First-principles data

Calculations on α-nickel monosulfide (P6₃/mmc) with AM05 yield a magnetization M of 0.00 Bohr magnetons per atom.

In experiments on Si3N4 (Fd-3m), the longitudinal speed of sound is 12.55 km/s (cubic spinel (gamma), ceramic, Brillouin scattering) and the transverse speed of sound is 7.84 km/s (cubic spinel (gamma), ceramic, Brillouin scattering). In experiments on Si3N4 (phase not stated), the Debye temperature is 1150 K. With vdW-DF3-opt2, we obtain for γ-Si3N4 (Fd-3m) a vL of 12.7 km s⁻¹, a transverse sound velocity of 7.98 km s⁻¹ and a Debye temp. of 1275 K.